Computed values

We ran r2SCAN meta-GGA on LiGaTeS (I212121, no. 24) and found that its a-axis lattice thermal conductivity at 300 K (r2SCAN, phonon BTE) is 4.52 W/(m K), its lattice thermal conductivity along the b axis at 300 K (BTE, r2SCAN) is 4.89 W/(m K), its κL along c at 300 K (r2SCAN-BTE) is 5.87 W/(m K), its MFP below which phonons contribute 50% of κ_lat at 300 K (r²SCAN, BTE) is 63.8 nm, its directionally averaged lattice thermal conductivity κl at 300 K for a monoisotopic composition (Peierls–Boltzmann equation, r2SCAN) is 5.23 W/(m K) and its 4ph scattering rate Γ_4ph normalised by the total rate for heat-carrying modes at 300 K (BTE with r2SCAN force constants) is 9.6 %.

We ran r2SCAN meta-GGA on BaGa2O4 (P21/m, no. 11) and found that its a-axis lattice thermal conductivity at 300 K (r2SCAN, phonon BTE) is 7.96 W/(m K), its lattice thermal conductivity along the b axis at 300 K (BTE, r2SCAN) is 5.94 W/(m K), its κL along c at 300 K (r2SCAN-BTE) is 3.65 W/(m K), its MFP below which phonons contribute 50% of κ_lat at 300 K (r²SCAN, BTE) is 25.8 nm, its directionally averaged lattice thermal conductivity κl at 300 K for a monoisotopic composition (Peierls–Boltzmann equation, r2SCAN) is 5.84 W/(m K) and its 4ph scattering rate Γ_4ph normalised by the total rate for heat-carrying modes at 300 K (BTE with r2SCAN force constants) is 6.0 %.

We ran r2SCAN+rVV10 on Ag2ZnSiTe4 (I-4, no. 82) and found that its a-axis lattice thermal conductivity at 300 K (r2SCAN, phonon BTE) is 1.15 W/(m K), its lattice thermal conductivity along the b axis at 300 K (BTE, r2SCAN) is 1.15 W/(m K), its κL along c at 300 K (r2SCAN-BTE) is 1.00 W/(m K), its MFP below which phonons contribute 50% of κ_lat at 300 K (r²SCAN, BTE) is 38.8 nm, its directionally averaged lattice thermal conductivity κl at 300 K for a monoisotopic composition (Peierls–Boltzmann equation, r2SCAN) is 1.11 W/(m K) and its 4ph scattering rate Γ_4ph normalised by the total rate for heat-carrying modes at 300 K (BTE with r2SCAN force constants) is 26.7 %.

We ran r2SCAN meta-GGA on Cu2AlSe3 (Cc, no. 9) (remark: without scattering by electrons; metallic, and in good metals electrons carry most of the heat; the lattice part leaves out scattering by electrons, so may be too high) and found that its a-axis lattice thermal conductivity at 300 K (r2SCAN, phonon BTE) is 8.14 W/(m K), its lattice thermal conductivity along the b axis at 300 K (BTE, r2SCAN) is 7.66 W/(m K), its κL along c at 300 K (r2SCAN-BTE) is 8.63 W/(m K), its directionally averaged lattice thermal conductivity κl at 300 K for a monoisotopic composition (Peierls–Boltzmann equation, r2SCAN) is 8.16 W/(m K) and its r2SCAN Boltzmann-transport lattice thermal conductivity κl along the best-conducting direction at 300 K is 8.69 W/(m K).

When Cs2Pt3Se4 (Fmmm, no. 69) is calculated with r2SCAN meta-GGA, the a-axis lattice thermal conductivity at 300 K (r2SCAN, phonon BTE) is 2.74 W/(m K), the lattice thermal conductivity along the b axis at 300 K (BTE, r2SCAN) is 2.42 W/(m K), the κL along c at 300 K (r2SCAN-BTE) is 0.28 W/(m K), the MFP below which phonons contribute 50% of κ_lat at 300 K (r²SCAN, BTE) is 13.7 nm, the directionally averaged lattice thermal conductivity κl at 300 K for a monoisotopic composition (Peierls–Boltzmann equation, r2SCAN) is 1.84 W/(m K) and the 4ph scattering rate Γ_4ph normalised by the total rate for heat-carrying modes at 300 K (BTE with r2SCAN force constants) is 16.5 %.

When Zn5TeSe4 (I-4m2, no. 119) is calculated with r2SCAN+rVV10, the a-axis lattice thermal conductivity at 300 K (r2SCAN, phonon BTE) is 12.95 W/(m K), the lattice thermal conductivity along the b axis at 300 K (BTE, r2SCAN) is 12.95 W/(m K), the κL along c at 300 K (r2SCAN-BTE) is 9.00 W/(m K), the MFP below which phonons contribute 50% of κ_lat at 300 K (r²SCAN, BTE) is 126.1 nm, the directionally averaged lattice thermal conductivity κl at 300 K for a monoisotopic composition (Peierls–Boltzmann equation, r2SCAN) is 12.10 W/(m K) and the r2SCAN+rVV10 four-phonon scattering fraction for heat-carrying modes at 300 K is 17.2 %.

When Li2HfP2 (P-3m1, no. 164) is calculated with r2SCAN+rVV10 (remark: without scattering by electrons), the a-axis lattice thermal conductivity at 300 K (r2SCAN, phonon BTE) is 9.64 W/(m K), the lattice thermal conductivity along the b axis at 300 K (BTE, r2SCAN) is 9.64 W/(m K), the κL along c at 300 K (r2SCAN-BTE) is 5.46 W/(m K), the directionally averaged lattice thermal conductivity κl at 300 K for a monoisotopic composition (Peierls–Boltzmann equation, r2SCAN) is 8.36 W/(m K) and the r2SCAN Boltzmann-transport lattice thermal conductivity κl along the best-conducting direction at 300 K is 9.64 W/(m K).

When LuCuO2 (P63/mmc, no. 194) is calculated with r2SCAN meta-GGA, the a-axis lattice thermal conductivity at 300 K (r2SCAN, phonon BTE) is 19.88 W/(m K), the lattice thermal conductivity along the b axis at 300 K (BTE, r2SCAN) is 19.88 W/(m K), the κL along c at 300 K (r2SCAN-BTE) is 21.40 W/(m K), the MFP below which phonons contribute 50% of κ_lat at 300 K (r²SCAN, BTE) is 175.7 nm, the directionally averaged lattice thermal conductivity κl at 300 K for a monoisotopic composition (Peierls–Boltzmann equation, r2SCAN) is 20.61 W/(m K) and the 4ph scattering rate Γ_4ph normalised by the total rate for heat-carrying modes at 300 K (BTE with r2SCAN force constants) is 12.6 %.

When La2Sn2O7 (Fd-3m, no. 227) is calculated with r2SCAN meta-GGA, the a-axis lattice thermal conductivity at 300 K (r2SCAN, phonon BTE) is 7.15 W/(m K), the lattice thermal conductivity along the b axis at 300 K (BTE, r2SCAN) is 7.15 W/(m K), the κL along c at 300 K (r2SCAN-BTE) is 7.15 W/(m K), the MFP below which phonons contribute 50% of κ_lat at 300 K (r²SCAN, BTE) is 125.5 nm, the directionally averaged lattice thermal conductivity κl at 300 K for a monoisotopic composition (Peierls–Boltzmann equation, r2SCAN) is 7.17 W/(m K) and the 4ph scattering rate Γ_4ph normalised by the total rate for heat-carrying modes at 300 K (BTE with r2SCAN force constants) is 6.0 %.

We ran r2SCAN meta-GGA on ilmenite CdSnO3 (R-3) and found that its a-axis lattice thermal conductivity at 300 K (r2SCAN, phonon BTE) is 9.16 W/(m K), its lattice thermal conductivity along the b axis at 300 K (BTE, r2SCAN) is 9.16 W/(m K), its κL along c at 300 K (r2SCAN-BTE) is 6.22 W/(m K), its MFP below which phonons contribute 50% of κ_lat at 300 K (r²SCAN, BTE) is 76.3 nm, its directionally averaged lattice thermal conductivity κl at 300 K for a monoisotopic composition (Peierls–Boltzmann equation, r2SCAN) is 8.30 W/(m K) and its 4-phonon to total scattering rate ratio τ_4ph⁻¹/τ_tot⁻¹ for heat-carrying modes at 300 K (r2SCAN) is 9.9 %.

When Bi2CuSe3Cl (P21/m) is calculated with r2SCAN+rVV10, the a-axis lattice thermal conductivity at 300 K (r2SCAN, phonon BTE) is 0.45 W/(m K), the lattice thermal conductivity along the b axis at 300 K (BTE, r2SCAN) is 1.19 W/(m K), the κL along c at 300 K (r2SCAN-BTE) is 0.57 W/(m K), the MFP below which phonons contribute 50% of κ_lat at 300 K (r²SCAN, BTE) is 14.2 nm, the directionally averaged lattice thermal conductivity κl at 300 K for a monoisotopic composition (Peierls–Boltzmann equation, r2SCAN) is 0.74 W/(m K) and the 4ph scattering rate Γ_4ph normalised by the total rate for heat-carrying modes at 300 K (BTE with r2SCAN force constants) is 15.1 %.

When orthorhombic perovskite CaTiO3 is calculated with r2SCAN meta-GGA, the a-axis lattice thermal conductivity at 300 K (r2SCAN, phonon BTE) is 3.38 W/(m K), the lattice thermal conductivity along the b axis at 300 K (BTE, r2SCAN) is 3.02 W/(m K), the κL along c at 300 K (r2SCAN-BTE) is 3.06 W/(m K), the MFP below which phonons contribute 50% of κ_lat at 300 K (r²SCAN, BTE) is 1.5 nm, the directionally averaged lattice thermal conductivity κl at 300 K for a monoisotopic composition (Peierls–Boltzmann equation, r2SCAN) is 3.18 W/(m K) and the 4ph scattering rate Γ_4ph normalised by the total rate for heat-carrying modes at 300 K (BTE with r2SCAN force constants) is 20.3 %. Experiment gives it a thermal conductivity of 4 W/(m K) (295 K) and a thermal conductivity of 0.0473 W/(cm K) (317.8 K).

We ran r2SCAN meta-GGA on scheelite ZrGeO4 and found that its a-axis lattice thermal conductivity at 300 K (r2SCAN, phonon BTE) is 15.12 W/(m K), its lattice thermal conductivity along the b axis at 300 K (BTE, r2SCAN) is 15.12 W/(m K), its κL along c at 300 K (r2SCAN-BTE) is 9.52 W/(m K), its MFP below which phonons contribute 50% of κ_lat at 300 K (r²SCAN, BTE) is 33.4 nm, its directionally averaged lattice thermal conductivity κl at 300 K for a monoisotopic composition (Peierls–Boltzmann equation, r2SCAN) is 13.55 W/(m K) and its 4ph scattering rate Γ_4ph normalised by the total rate for heat-carrying modes at 300 K (BTE with r2SCAN force constants) is 2.1 %.

When SrZn2P2 (P-3m1, no. 164) is calculated with r2SCAN+rVV10, the a-axis lattice thermal conductivity at 300 K (r2SCAN, phonon BTE) is 10.25 W/(m K), the lattice thermal conductivity along the b axis at 300 K (BTE, r2SCAN) is 10.25 W/(m K), the κL along c at 300 K (r2SCAN-BTE) is 6.56 W/(m K), the MFP below which phonons contribute 50% of κ_lat at 300 K (r²SCAN, BTE) is 54.7 nm, the directionally averaged lattice thermal conductivity κl at 300 K for a monoisotopic composition (Peierls–Boltzmann equation, r2SCAN) is 9.56 W/(m K) and the 4ph scattering rate Γ_4ph normalised by the total rate for heat-carrying modes at 300 K (BTE with r2SCAN force constants) is 11.9 %.

We ran r2SCAN meta-GGA on Ba2Zr7O16 (R-3, no. 148) and found that its a-axis lattice thermal conductivity at 300 K (r2SCAN, phonon BTE) is 4.46 W/(m K), its lattice thermal conductivity along the b axis at 300 K (BTE, r2SCAN) is 4.46 W/(m K), its κL along c at 300 K (r2SCAN-BTE) is 5.93 W/(m K), its MFP below which phonons contribute 50% of κ_lat at 300 K (r²SCAN, BTE) is 35.8 nm, its directionally averaged lattice thermal conductivity κl at 300 K for a monoisotopic composition (Peierls–Boltzmann equation, r2SCAN) is 4.97 W/(m K) and its 4ph scattering rate Γ_4ph normalised by the total rate for heat-carrying modes at 300 K (BTE with r2SCAN force constants) is 4.0 %.

When Be2TeS (I-42d, no. 122) is calculated with r2SCAN meta-GGA, the a-axis lattice thermal conductivity at 300 K (r2SCAN, phonon BTE) is 30.81 W/(m K), the lattice thermal conductivity along the b axis at 300 K (BTE, r2SCAN) is 30.81 W/(m K), the κL along c at 300 K (r2SCAN-BTE) is 34.62 W/(m K), the MFP below which phonons contribute 50% of κ_lat at 300 K (r²SCAN, BTE) is 360.5 nm, the directionally averaged lattice thermal conductivity κl at 300 K for a monoisotopic composition (Peierls–Boltzmann equation, r2SCAN) is 37.00 W/(m K) and the 4ph scattering rate Γ_4ph normalised by the total rate for heat-carrying modes at 300 K (BTE with r2SCAN force constants) is 3.4 %.

We ran r2SCAN+rVV10 on MgCd2Se3 (Imm2) and found that its a-axis lattice thermal conductivity at 300 K (r2SCAN, phonon BTE) is 5.72 W/(m K), its lattice thermal conductivity along the b axis at 300 K (BTE, r2SCAN) is 4.34 W/(m K), its κL along c at 300 K (r2SCAN-BTE) is 4.88 W/(m K), its MFP below which phonons contribute 50% of κ_lat at 300 K (r²SCAN, BTE) is 128.4 nm, its directionally averaged lattice thermal conductivity κl at 300 K for a monoisotopic composition (Peierls–Boltzmann equation, r2SCAN) is 5.08 W/(m K) and its 4ph scattering rate Γ_4ph normalised by the total rate for heat-carrying modes at 300 K (BTE with r2SCAN force constants) is 21.7 %.

We ran r2SCAN meta-GGA on Sc2Ti2O7 (C2/m, no. 12) and found that its a-axis lattice thermal conductivity at 300 K (r2SCAN, phonon BTE) is 7.61 W/(m K), its lattice thermal conductivity along the b axis at 300 K (BTE, r2SCAN) is 6.34 W/(m K), its κL along c at 300 K (r2SCAN-BTE) is 6.34 W/(m K), its MFP below which phonons contribute 50% of κ_lat at 300 K (r²SCAN, BTE) is 38.1 nm, its directionally averaged lattice thermal conductivity κl at 300 K for a monoisotopic composition (Peierls–Boltzmann equation, r2SCAN) is 6.78 W/(m K) and its 4ph scattering rate Γ_4ph normalised by the total rate for heat-carrying modes at 300 K (BTE with r2SCAN force constants) is 14.3 %.

We ran r2SCAN meta-GGA on CuAl2Se3I (Cm, no. 8) and found that its a-axis lattice thermal conductivity at 300 K (r2SCAN, phonon BTE) is 3.71 W/(m K), its lattice thermal conductivity along the b axis at 300 K (BTE, r2SCAN) is 6.47 W/(m K), its κL along c at 300 K (r2SCAN-BTE) is 3.05 W/(m K), its MFP below which phonons contribute 50% of κ_lat at 300 K (r²SCAN, BTE) is 65.0 nm, its directionally averaged lattice thermal conductivity κl at 300 K for a monoisotopic composition (Peierls–Boltzmann equation, r2SCAN) is 4.42 W/(m K) and its 4ph scattering rate Γ_4ph normalised by the total rate for heat-carrying modes at 300 K (BTE with r2SCAN force constants) is 13.5 %.

We ran r2SCAN meta-GGA on Cd5Te4S (R3m, no. 160) and found that its a-axis lattice thermal conductivity at 300 K (r2SCAN, phonon BTE) is 3.66 W/(m K), its lattice thermal conductivity along the b axis at 300 K (BTE, r2SCAN) is 3.66 W/(m K), its κL along c at 300 K (r2SCAN-BTE) is 3.51 W/(m K), its MFP below which phonons contribute 50% of κ_lat at 300 K (r²SCAN, BTE) is 138.6 nm, its directionally averaged lattice thermal conductivity κl at 300 K for a monoisotopic composition (Peierls–Boltzmann equation, r2SCAN) is 3.65 W/(m K) and its 4ph scattering rate Γ_4ph normalised by the total rate for heat-carrying modes at 300 K (BTE with r2SCAN force constants) is 29.0 %.

When Ca2HgCdSe4 (I-42m) is calculated with r2SCAN+rVV10, the a-axis lattice thermal conductivity at 300 K (r2SCAN, phonon BTE) is 0.97 W/(m K), the lattice thermal conductivity along the b axis at 300 K (BTE, r2SCAN) is 0.97 W/(m K), the κL along c at 300 K (r2SCAN-BTE) is 0.50 W/(m K), the MFP below which phonons contribute 50% of κ_lat at 300 K (r²SCAN, BTE) is 5.4 nm, the directionally averaged lattice thermal conductivity κl at 300 K for a monoisotopic composition (Peierls–Boltzmann equation, r2SCAN) is 0.81 W/(m K) and the 4ph scattering rate Γ_4ph normalised by the total rate for heat-carrying modes at 300 K (BTE with r2SCAN force constants) is 29.0 %.

When RbCuPdSe5 (P21/m, no. 11) is calculated with r2SCAN meta-GGA, the a-axis lattice thermal conductivity at 300 K (r2SCAN, phonon BTE) is 1.11 W/(m K), the lattice thermal conductivity along the b axis at 300 K (BTE, r2SCAN) is 1.31 W/(m K), the κL along c at 300 K (r2SCAN-BTE) is 0.56 W/(m K), the MFP below which phonons contribute 50% of κ_lat at 300 K (r²SCAN, BTE) is 17.4 nm, the directionally averaged lattice thermal conductivity κl at 300 K for a monoisotopic composition (Peierls–Boltzmann equation, r2SCAN) is 0.99 W/(m K) and the 4ph scattering rate Γ_4ph normalised by the total rate for heat-carrying modes at 300 K (BTE with r2SCAN force constants) is 11.4 %.

We ran r2SCAN meta-GGA on Y3AlS6 (Pnnm) and found that its a-axis lattice thermal conductivity at 300 K (r2SCAN, phonon BTE) is 0.69 W/(m K), its lattice thermal conductivity along the b axis at 300 K (BTE, r2SCAN) is 0.74 W/(m K), its κL along c at 300 K (r2SCAN-BTE) is 1.73 W/(m K), its MFP below which phonons contribute 50% of κ_lat at 300 K (r²SCAN, BTE) is 2.4 nm, its directionally averaged lattice thermal conductivity κl at 300 K for a monoisotopic composition (Peierls–Boltzmann equation, r2SCAN) is 1.06 W/(m K) and its 4ph scattering rate Γ_4ph normalised by the total rate for heat-carrying modes at 300 K (BTE with r2SCAN force constants) is 14.8 %.

We ran r2SCAN meta-GGA on MgHgSi2P4 (I-4) and found that its a-axis lattice thermal conductivity at 300 K (r2SCAN, phonon BTE) is 7.39 W/(m K), its lattice thermal conductivity along the b axis at 300 K (BTE, r2SCAN) is 7.39 W/(m K), its κL along c at 300 K (r2SCAN-BTE) is 6.70 W/(m K), its MFP below which phonons contribute 50% of κ_lat at 300 K (r²SCAN, BTE) is 179.4 nm, its directionally averaged lattice thermal conductivity κl at 300 K for a monoisotopic composition (Peierls–Boltzmann equation, r2SCAN) is 7.26 W/(m K) and its 4ph scattering rate Γ_4ph normalised by the total rate for heat-carrying modes at 300 K (BTE with r2SCAN force constants) is 15.7 %.